According to GGA-PBEsol, tetragonal Be4ZnSe5 (beryllium zinc selenide) [I-4m2] has an εs of 8.
According to r²SCAN, tetragonal MgScSe2 (magnesium scandium selenide) [P4/mmm] has a basal-plane ρλ of 14.90 10⁻¹⁶ Ω m² and a (ρλ)_c of 17.88 10⁻¹⁶ Ω m².
At the HSE level, tetragonal LaFeGe3 (lanthanum iron germanide) [I4mm] (ε_biax = -2.25% in the (001) plane) (remark: without LO-TO splitting) shows a highest-frequency Γ mode without LO–TO splitting of 329 cm⁻¹.
According to LDA, rhombohedral Al4P2AsSb [R3m] (remark: doubtful: the gap is so narrow that the bands may be inverted) has a harmonic mean of the directional hole effective masses of 0.270 mₑ.
At the r²SCAN level, ZrS [P4/nmm] (+1.6% biaxial strain in the (110) plane, other dimensions held) shows an electronic density of states near the Fermi level (within about 0.2 eV) of 0.670 states/eV per atom, a strain energy per atom of 8.468 meV per atom and a mean biaxial stress (tension positive) of 4.354 GPa.
According to r2SCAN+D3(BJ)-ATM, Mo2C [P-3m1] has an electronic density of states near the Fermi level (within about 0.4 eV) of 0.524 states/eV per atom.
At the PET-MAD-S 1.6 (machine-learned potential) level, InGaBAs3 [Imm2] shows a θD from the mean sound velocity of 337.6 K.
At the LDA level, Ir3Ni3Ge2Si [P-62m] (remark: doubtful: it includes the strain energy of another functional's geometry) shows a formation enthalpy of -0.3 eV atom⁻¹.
At the GGA-PBEsol level, orthorhombic MgZnHfO4 (magnesium zinc hafnium oxide) [Imma] (remark: without LO-TO splitting) shows a highest-frequency Γ mode without LO–TO splitting of 668 cm⁻¹.
According to HSE06+D3, orthorhombic CClF3 [Cmc2_1] (under 4 GPa) has a lowest zone-center optical phonon frequency (negative if imaginary) of 51.61 cm⁻¹.
According to PET-OMAD-S (machine-learned potential), La2PAs [R-3m] has a shear modulus (VRH average) of 15.94 GPa, a polycrystalline Young's modulus (Hill) of 44.48 GPa, a single-crystal elastic constant C11 of 96.07 GPa, a single-crystal elastic constant C12 of 46.74 GPa, a single-crystal elastic constant C13 of 68.86 GPa and a single-crystal elastic constant C33 of 79.58 GPa.
At the LDA (VWN) level, tetragonal intermetallic Al2Pd3Zn [P4/mmm] (at the lattice parameters of Mg2Pd3Zn) shows an electronic density of states near the Fermi level (within about 0.2 eV) of 0.434 states/eV per atom.
According to r²SCAN, tetragonal intermetallic HfZrCu [P4/mmm] has an atomic volume of 19 Å³/atom.
According to GGA-PBEsol, monoclinic Lu2Si2O7 [C2/m] (ε_biax = +1.5% in the (100) plane) has an atomic volume of 13 Å³/atom. Measurements on unstrained Lu2Si2O7 (C2/m) find a volume of 12.51 Å³/atom (293 K, diffraction).
At the SOGGA level, hcp Cd (under 6 GPa) (remark: doubtful: the k-mesh, or the interpolation on it, may be too coarse; without LO-TO splitting) shows a highest-frequency Γ mode without LO–TO splitting of 164 cm⁻¹.
At the PET-MAD-S 1.6 (machine-learned potential) level, In5P3As2 [R3m] shows a formation enthalpy of -0.4 eV atom⁻¹.
At the WC level, tetragonal Ge2N2S [I4/mmm] shows an atomic volume of 16 Å³/atom.
At the r2SCAN+D4+SOC level, monoclinic intermetallic LaGaAl [C2/m] shows an electronic density of states near the Fermi level (within about 0.2 eV) of 0.415 states/eV per atom.
At the HSE level, rhombohedral MoB3 (molybdenum boride) [R-3m] shows a theoretical band-gap energy of 0.0 eV.
At the r²SCAN level, hexagonal TiIrGe (titanium iridium germanide) [P-6m2] (+0.75% uniaxial strain parallel to [0001]) shows an atomic volume of 15 Å³/atom.
According to rev-vdW-DF2, 3R-WS2 [R3m] has a lowest zone-center optical phonon frequency (negative if imaginary) of 290.9 cm⁻¹, an average κL at 300 K of 120.2 W/(m K), a basal-plane (⊥ c) lattice thermal conductivity at T = 300 K of 178.7 W/(m K) and a lattice thermal conductivity (κxx + κyy + κzz)/3 at 300 K with one isotope per element of 164.8 W/(m K). Experimentally, WS2 (P63/mmc) has a thermal conductivity of 53 W/(m K) (bilayer) and a thermal conductivity of 124 W/(m K) (in the basal plane, 295 K).
According to B3LYP, Hf2GeS4Se2 [Cm] (-1.5% uniaxial strain along [010], other dimensions held) has a theoretical band-gap energy of 1.3 eV.
At the r²SCAN level, trigonal NbVN2 (niobium vanadium nitride) [P3m1] shows a formation enthalpy of -0.9 eV atom⁻¹.
At the GGA-PBEsol level, K2CoO2F [P-3m1] shows an atomic volume of 12 Å³/atom.